DFT results

- Pd2TiTaSi4 [Pm]: DFT-PBE DOS near EF (about ±0.2 eV) 0.349 states/eV per atom
- VZrN2 [R-3m]: DFT-r2SCAN DOS near EF (about ±0.2 eV) 0.488 states/eV per atom, Fermi velocity averaged over the Fermi surface 4.255 10⁵ m/s
- Ag2PbPBr [Cmmm], on the lattice of K2PbPBr: DFT-r2SCAN (remark: doubtful) DOS near EF (about ±0.2 eV) 0.412 states/eV per atom
- GeC [Cm]: PW91 (remark: doubtful) DOS near EF (about ±0.2 eV) 0.231 states/eV per atom
- B2 LiMg [Pm-3m]: r²SCAN+D3(BJ) DOS near EF (about ±0.2 eV) 0.381 states/eV per atom, Fermi velocity averaged over the Fermi surface 9.977 10⁵ m/s, Voigt–Reuss–Hill shear modulus 18.87 GPa, E_Hill 46.17 GPa, C11 39.31 GPa, C12 22.08 GPa
- Fe2P [P4/nmm]: WC DOS near EF (about ±0.2 eV) 1.003 states/eV per atom, near-EF spin polarization -52.86 %, maximum local spin moment 1.666 Bohr magnetons [experiment: Fe2P (P-62m): ordered moment = 1.7 μB (single crystal, for Fe, 77 K, polarized neutron diffraction at liquid-nitrogen temperature)]
- ZrSi3C2Ge2 [R3m], under 16 GPa pressure: DFT-r2SCAN DOS near EF (about ±0.2 eV) 0.302 states/eV per atom
- CsCl-type PtMn: r²SCAN+rVV10 (remark: not the ground state; doubtful) DOS near EF (about ±0.2 eV) 0.554 states/eV per atom, Fermi velocity averaged over the Fermi surface 4.807 10⁵ m/s, near-EF spin polarization -47.07 %